With HISS, we obtain for LiFePO₄ [Pnma] (geometry optimized at the r²SCAN+U level) a theoretical bandgap of 5.70 eV. Calculations on chalcopyrite CdGeAs₂ (at the r2SCAN+rVV10 geometry) with PBE0 yield a theoretical bandgap of 1.07 eV. Experiment gives CdGeAs2 (I-42d) a band gap of 0.53 eV. Calculations on chalcopyrite ZnSiAs2 [I-42d] with PBE+D3 yield a theoretical bandgap of 1.13 eV. In experiments on ZnSiAs2 (I-42d), the band gap is 1.7 eV. Calculations on cubic perovskite KZnF₃ with PBE0 yield a theoretical bandgap of 7.04 eV. Calculations on RbCu2VS4 [Ama2] (on the r2SCAN structure) with G₀W₀@r²SCAN yield a theoretical bandgap of 2.02 eV. In the lab, RbCu2VS4 (Ama2) shows a band gap of 1.45 eV (optical measurement). Calculations on In4(P2S6)3 [P21/c] with r²SCAN0 yield a theoretical bandgap of 3.53 eV. Calculations on Sr2CaWO6 [P21/c] (on the r2SCAN structure) with HISS yield a theoretical bandgap of 5.37 eV. When it is measured, the optical gap is 3.6 eV (at room temperature, from the onset of optical absorption). With r²SCAN0, we obtain for beta-NaFeO2-type ZnGeN₂ a theoretical bandgap of 4.40 eV. Measurements on ZnGeN2 (Pna21) find a band gap of 3.2 eV. With HLE17, we obtain for NaBaP₃O₉ [P2₁2₁2₁] (using the r²SCAN-relaxed structure) a theoretical bandgap of 6.73 eV. Calculations on Sr₄V₂O₄(Se₂O₅)(SeO₃)₄ [Fdd2] (using the r²SCAN-relaxed structure) with GLLB-SC yield a theoretical bandgap of 4.02 eV. When Sr4V2O4(Se2O5)(SeO3)4 (Fdd2) is measured, the band gap is 2.66 eV (powder, UV-vis diffuse reflectance). Calculations on orthorhombic LaScO₃ [Pnma] (using the r²SCAN-relaxed structure) with an optimally tuned hybrid with spin-orbit coupling yield a theoretical bandgap of 6.38 eV. Measurements on LaScO3 (Pnma) find a band gap of 6.0 eV (onset of optical conductivity). Calculations on HgIn2Se4 [I-4] (on the r2SCAN+rVV10 structure) with evGW0 yield a theoretical bandgap of 1.73 eV. In the lab, it shows a band gap of 1.58 eV (experimental column of Table 2). With LDA, we obtain for 1T-TiS₂ a theoretical bandgap of 0.00 eV. Experimentally, it has a band gap of 0.17 eV (1T). Calculations on BaGa4Se7 [Pc] (on the r2SCAN+rVV10 structure) with DD-r²SCANH with spin-orbit coupling yield a theoretical bandgap of 2.93 eV. When BaGa4Se7 (Pc) is measured, the band gap is 2.64 eV. With LC-ωPBE, we obtain for orpiment (As₂S₃) (at the r2SCAN+rVV10 geometry) a theoretical bandgap of 7.58 eV. In the lab, it shows a band gap of 2.5 eV (monoclinic). Calculations on orthorhombic Sb2Se3 [Pnma] (on the r2SCAN+rVV10 structure) with GLLB-SC yield a theoretical bandgap of 1.66 eV. In the lab, it shows a band gap of 1.2 eV (orthorhombic, 0 K, approximate).